{"compound": "V5Si", "space_group": "Cmmm", "method": "r2SCAN+rVV10", "cell volume per atom [Å^3/atom]": 13}
{"compound": "In4P3Bi", "space_group": "P-43m", "method": "HSE06", "theoretical band-gap energy [eV]": 0.3}
{"compound": "ZrNbCB", "space_group": "P4/mmm, #123", "method": "RPA@r2SCAN", "remark": "doubtful: it includes the strain energy of another functional's geometry", "enthalpy of formation [eV atom⁻¹]": -0.6}
{"compound": "scandium aluminum oxide ScAlO3", "space_group": "R-3, #148", "method": "PBEsol", "polycrystalline shear modulus in the Voigt-Reuss-Hill approximation [GPa]": 100.2, "Hill Young's modulus E_H [GPa]": 259.1, "single-crystal elastic constant C11 [GPa]": 367.1, "single-crystal elastic constant C12 [GPa]": 171.5, "single-crystal elastic constant C13 [GPa]": 122.3, "measured": "ScAlO3 (perovskite, Pnma): shear modulus 140 GPa (isotropic aggregate)"}
{"compound": "Fe-Co-Pt-Ni compound Fe2Co2PtNi", "space_group": "P4/mmm, #123", "method": "HSEsol", "cell volume per atom [Å^3/atom]": 12}
{"compound": "rubidium magnesium phosphide RbMgP", "space_group": "P4/nmm, #129", "method": "BLYP", "cell volume per atom [Å^3/atom]": 29}
{"compound": "Zr-Sn compound ZrSn6", "space_group": "Fm-3m, #225", "method": "AM05", "cell volume per atom [Å^3/atom]": 26}
{"compound": "brookite TiO2", "system": "uniaxial strain ε = -1.6% along [001]", "method": "Buckingham (force field)", "cell volume per atom [Å^3/atom]": 11, "measured": "unstrained TiO2 (Pbca): volume 10.72 Å³/atom (diffraction)"}